Simulation summary

compound	symmetry	system	method	result	measured
orthorhombic CoO₅TlY₂	No. 71	-	r²SCAN	volume 13 Å³/atom	-
body-centered cubic Ta	-	-	r²SCAN+rVV10	energy of formation 0.0 eV/atom	-
Ta10W5Re3Sn2	R-3m	-	r²SCAN	density 17.12 g/cm³; cohesive energy 7.60 eV/atom; states at Fermi level 0.29 per eV per atom	-
tetragonal I₄Na₂Pb	No. 139	-	an optimally tuned hybrid with spin-orbit coupling	computed band gap 2.2 eV	-
kagome Fe3Sn2	R-3m	-	r²SCAN	density 8.21 g/cm³; energy above competing phases 70 meV/atom; cohesive energy 4.03 eV/atom; states at Fermi level 0.53 per eV per atom	-
orthorhombic Hf₂Ni₂Os₃Ti₃	No. 51	-	r²SCAN	net moment 0.0 μB/atom	-
Sr2CuAuAs2	Pmma	-	r²SCAN+rVV10	volume 23 Å³/atom	-
tetragonal F₁₂P₂Pb	No. 115	-	HSE	computed least direct gap 8.26 eV	-
hexagonal B₃Ru₄Ti₃	No. 186	-	GGA-PBEsol	net moment 0.0 μB/atom	-
tetragonal LaPSbSn	No. 129	-	GGA-PBE	net moment 0.0 μB/atom	-
orthorhombic CoNiV	No. 44	without spin polarization	r²SCAN	density 8.44 g/cm³; cohesive energy 4.73 eV/atom; states at Fermi level 0.889 per eV per atom	-
scheelite-type GeHfO₄	-	-	r²SCAN	computed least direct gap 5.14 eV	-
BiTeI	R3m	-	HSE	computed least direct gap 1.76 eV	BiTeI (P-3m1): band gap 0.38 eV
cubic CoMgO₂	No. 227	-	r²SCAN+U	volume 10 Å³/atom	-
orthorhombic AlAu₂	No. 62	-	r²SCAN	density 14.14 g/cm³; cohesive energy 3.80 eV/atom; states at Fermi level 0.20 per eV per atom	-
rhombohedral Al₃ClO₄	No. 148	-	r²SCAN+rVV10	shear modulus 17 GPa; Young's modulus 44 GPa	-
L10 IrTa	-	-	GGA-PBE	energy of formation -0.6 eV/atom	-
monoclinic BaGe₂Ni₂	No. 12	-	PBEsol, quasi-harmonic to first order	mean linear thermal expansion at 300 K by PBEsol 13.5 10⁻⁶/K; mean linear thermal expansion from 300 to 1000 K by PBEsol 13.9 10⁻⁶/K; mean Grüneisen parameter at 300 K by PBEsol 1.15	-
monoclinic ILaSe	No. 14	-	GGA-PBE	computed least direct gap 2.19 eV	-
orthorhombic F₅HMn₃	No. 31	start: HSE06	G0W0 from HSE06	band gap by G0W0 from HSE06 7.29 eV; least direct gap within one spin by G0W0 from HSE06 7.59 eV; splitting of the conduction edge between the spins by G0W0 from HSE06 0.00 eV; splitting of the valence edge between the spins by G0W0 from HSE06 0.00 eV	-
cubic BeF₄Li₂	No. 227	-	HSE	net moment 0.0 μB/atom	-
tetragonal MoNiO₆Sr₂	-	-	r²SCAN	energy of formation -2.5 eV/atom	formation enthalpy -2418 kJ/mol (powder, 298.15 K, drop solution calorimetry)
betaII-Li₃O₄V	-	-	an optimally tuned hybrid (PBE-based)	computed excess of the least direct gap over the band gap, by the optimally tuned hybrid 0.07 eV; tuned share of exact exchange at short range 25.7 %; spread of the Wannier function that it's tuned on 0.99 Å²	-
Ca2ThI6	P-3m1	-	r²SCAN+rVV10	computed band gap 0.4 eV	-
monoclinic CoLi₂RhS₄	No. 15	-	HSE	computed band gap 1.9 eV	-
full-Heusler LuPd₂Sn	-	-	GGA-PBE	volume 19 Å³/atom	volume 18.34 Å³/atom (diffraction)
tetragonal Dy₂PbPd₂	No. 127	-	GGA-PBE	energy of formation -0.8 eV/atom	-
cubic Cu₃HfLiS₄	No. 215	-	r²SCAN	volume 19 Å³/atom	-
trigonal C₂Cl₄Na₃Sc₃	No. 164	-	r²SCAN	bulk modulus 65 GPa	-
ZrMnSbN	P4/nmm	-	r²SCAN+rVV10	net moment 0.0 μB/atom	-
FeOCl-type TiOCl	Pmmn	-	HSE	computed least direct gap 2.56 eV; density 2.86 g/cm³	band gap 1.8 eV, density 3.14 g/cm³ (298 K)
LiOsIF5	P4/n	-	r²SCAN	density 4.93 g/cm³; energy above competing phases 43 meV/atom; cohesive energy 3.93 eV/atom	-